## triclinic C2 Cl1 N1 O1 [P-1], external pressure of 6 GPa
rVV10 results
remark: without LO-TO splitting
maximum zone-center phonon frequency (no LO-TO splitting): 2237 1/cm

## tetragonal Al1 Cu1 Ti2 [P4/mmm], using the Ti2AlAg cell parameters
HSE12 results
remark: without LO-TO splitting
maximum zone-center phonon frequency (no LO-TO splitting): 331 1/cm

## rhombohedral Ag1 Cl6 Na2 Y1 [R3]
DFT (r2SCAN) results
remark: without LO-TO splitting
maximum zone-center phonon frequency (no LO-TO splitting): 270 1/cm

## monoclinic Ga1 In1 N6 Sc4 [C2/m]
DFT (PBEsol) results
remark: without LO-TO splitting
maximum zone-center phonon frequency (no LO-TO splitting): 623 1/cm

## monoclinic Br1 Ca1 In1 O2 [C2/m]
MACE-MPA-0 (machine-learned potential) results
remark: without LO-TO splitting
maximum zone-center phonon frequency (no LO-TO splitting): 528 1/cm

## TiAu4 [I4/m], +0.75% uniaxial strain along [100]
EAM (force field) results
remark: without LO-TO splitting
maximum zone-center phonon frequency (no LO-TO splitting): 188 1/cm

## trigonal Be1 Mg1 S6 Zn4 [P3m1]
PET-OMat-S (machine-learned potential) results
remark: without LO-TO splitting
maximum zone-center phonon frequency (no LO-TO splitting): 586 1/cm

## trigonal Cd2 Mg2 S1 Se3 [P3m1]
r2SCAN+D3(BJ) results
remark: without LO-TO splitting
maximum zone-center phonon frequency (no LO-TO splitting): 363 1/cm

## trigonal barium disilicide [P-3m1], (10-10) in-plane biaxial strain of +1.5%
DFT (LDA) results
remark: without LO-TO splitting
maximum zone-center phonon frequency (no LO-TO splitting): 417 1/cm
observed: BaSi2 (orthorhombic, Pnma): highest zone-centre phonon = 486 cm⁻¹ (film, Raman microscopy)

## monoclinic Cd1 S2 Se2 Zn3 [Pm]
DFT (PBEsol) results
remark: without LO-TO splitting
maximum zone-center phonon frequency (no LO-TO splitting): 318 1/cm

## monoclinic Al1 As3 In3 Sb1 [Pm]
DFT (r2SCAN) results
remark: without LO-TO splitting
maximum zone-center phonon frequency (no LO-TO splitting): 324 1/cm

## orthorhombic Ir5 Re1 [Cmmm], (001) in-plane biaxial strain of +1.5%
DFT (r2SCAN) results
remark: without LO-TO splitting
maximum zone-center phonon frequency (no LO-TO splitting): 197 1/cm